{"compound": "alpha-lithium gallate (11-20) surface", "system": "7.3 Å film", "experiment": "LiGaO2 (Pna21): optical gap 5.6 eV (at an unstated temperature, on a sample made by ion exchange)", "method": "HSE06@PBE", "computed minimum vertical band gap [eV]": 4.130}
{"compound": "Mo₂S₃Se", "space_group": "Cm, no. 8", "system": "two-dimensional crystal, 2 layers", "method": "rev-vdW-DF2", "electron effective mass [m_e]": 0.56}
{"compound": "Al₂GaPAs₂ (11-20) surface", "space_group": "P3m1, no. 156", "system": "4.0 Å film", "method": "DFT (LDA)", "IP [eV]": 5.70}
{"compound": "Sr4TeS3", "space_group": "Pm-3m", "method": "MACE-MPA-0 (machine-learned potential)", "shear sound speed (polycrystalline) [km/s]": 2.709, "elastic-constant Debye temperature T_D [K]": 285.6}
{"compound": "In₃P₂As", "space_group": "Pmm2, no. 25", "system": "neutral arsenic self-interstitial, 24-atom cell", "method": "DFT-r2SCAN", "largest host-atom relaxation distance [angstrom]": 1.396}
{"compound": "Sc₂InN₃ (10-10) surface", "space_group": "P-3m1, no. 164", "system": "5.6 Å film", "method": "DFT (LDA)", "remark": "doubtful: it includes the strain energy of another functional's geometry", "surface energy per unit area [J/m2]": 2.94}
{"compound": "CsCl-type FeCo (110) surface", "system": "4.0 Å film", "method": "DFT-PBEsol", "magnetization M [μB per atom]": 2.24}
{"compound": "SnSiGeO₆", "space_group": "P1, no. 1", "method": "rigid-ion Morse (force field)", "compression modulus [GPa]": 13}
{"compound": "KH₂PO₃Te", "space_group": "Cm, no. 8", "system": "substitutional silicon impurity at the phosphorus site, 1 in 4", "method": "DFT-PBEsol", "net magnetic moment of the simulation cell (spin only) [μB]": 1, "highest spin moment of any atom [μB]": 0.176}
{"compound": "Cd₂SSe (11-20) surface", "space_group": "P3m1, no. 156", "system": "8.4 Å film", "method": "rVV10", "remark": "doubtful: it includes the strain energy of another functional's geometry", "surface energy per unit area [J/m2]": 0.44}
{"compound": "HfGa", "space_group": "P-6m2", "system": "(11-20) surface, 7.8 Å film", "method": "DFT (LDA)", "computed E_gap [eV]": 0.00}
{"compound": "TiZr₃Ge₄Si₄", "space_group": "C222, no. 21", "method": "AM05", "DOS within ~0.4 eV of E_F [states/eV per atom]": 0.352}